Simulation summary

crystal; symmetry; system; theory; remark; result; observed
layered LiCrO2; R-3m; +1.6% uniaxial strain along [0001]; WC; not the ground state; largest spin moment on one atom 2.600 μB; unstrained LiCrO2 (R-3m): ordered moment 2.68 μB (for Cr, give or take 0.13)
potassium gold tin germanide (K₄Au₄SnGe); C2; -; PET-MAD-S 1.6 (machine-learned potential); -; formation energy -0.3 eV per atom; -
Hf₂ZrGeO₈; P4̄2m; -; LDA; doubtful; hole mass (harmonic mean over directions) 2.610 m_e; -
scandium tantalum carbide (Sc₂TaC₂); C2/c; -3% (001) biaxial strain, out-of-plane dimension fixed; r2SCAN; -; "density of states within about 0.2 eV of the Fermi level 0.327 states/eV per atom; energy relative to the unstrained cell 32.16 meV/atom; mean in-plane stress, positive in tension -12.67 GPa"; -
SrAg₄ intermetallic; I4/mmm; (100) biaxial strain, ε = +1.6%; vdW-DF3-opt2; -; volume 23 Å³ per atom; -
Co₇Al intermetallic; Fm3̄m; +1.6% (001) biaxial strain, out-of-plane dimension fixed; PBEsol; -; net magnetic moment 1.3 μB per atom; -
TaRh intermetallic; P2₁/m; -; optB88-vdW; -; formation energy -0.5 eV per atom; -
strontium ruthenium tin oxide (Sr₂RuSnO₆); P4/mmm; -; r2SCAN; -; net magnetic moment 0.2 μB per atom; -
AgNi₂IO₆; R3; (0001) biaxial strain, ε = -2%; r2SCAN; not the ground state; volume 11 Å³ per atom; -
PdNi₆Au₃Sn₂ intermetallic; P3̄m1; -; PBEsol; -; formation energy -0.1 eV per atom; -
CBrN; Pmmn; -; rVV10; -; volume 21 Å³ per atom; -
β-TaNO; -; external pressure of 15 GPa; r²SCAN+SOC; -; mean electron effective mass 0.77 electron masses; -
SnGe2Si13; P-42m; -; MACE-MPA-0 (machine-learned potential); -; lowest optical phonon at the zone centre (negative if imaginary) 86.87 cm⁻¹; -
Ti₅Ga intermetallic; Cmmm; -; HISS; -; lowest optical phonon at the zone centre (negative if imaginary) 165.1 cm⁻¹; -
potassium indium sulfide (KInS); Cmcm; -; r2SCAN; -; lowest optical phonon at the zone centre (negative if imaginary) 58.42 cm⁻¹; -
Ti₂Si₂O₇; C2/m; -; PBEsol; -; "density of states within about 0.4 eV of the Fermi level 0.474 states/eV per atom; spin polarisation near the Fermi level 67.39 %; largest spin moment on one atom 0.658 μB"; -
yttrium titanium nitride (YTi₂N₃); I4/mmm; (001) biaxial strain, ε = +2%; r2SCAN; doubtful: the average over energy may be far from the value at the Fermi level itself, and can even change the other way; density of states within about 0.2 eV of the Fermi level 0.413 states/eV per atom; -
Fe₃GaTl₂ intermetallic; P4/mmm; -; HSE06; doubtful; net magnetic moment 1.4 μB per atom; -
RuCuAl₂ intermetallic; Imm2; -; PBEsol; -; "density of states within about 0.2 eV of the Fermi level 0.478 states/eV per atom; mean Fermi velocity 4.100 10⁵ m/s"; -
Mg₄S₂SeTe; P4/mmm; -; WC; doubtful; hole mass (harmonic mean over directions) 0.377 m_e; -
LaFCl₂; P6₃/mmc; (0001) biaxial strain, ε = +1.6%; LDA; -; computed band gap 3.9 eV; -
Sc₄IrNi₂Zn intermetallic; R3̄m; -0.5% uniaxial deformation along [11̄00]; PBEsol; -; volume 16 Å³ per atom; -
MnBPb; P2₁/m; ↑↓↑↓ spin order; optB86b-vdW+SOC; -; "density of states within about 0.4 eV of the Fermi level 0.654 states/eV per atom; largest spin moment on one atom 2.498 μB; largest orbital moment on one atom, in size 0.039 μB; energy relative to the parallel start -51.48 meV per Mn atom"; -
K₂CrCl₂Br₂; I4/mmm; -; vdW-DF-cx; -; volume 28 Å³ per atom; -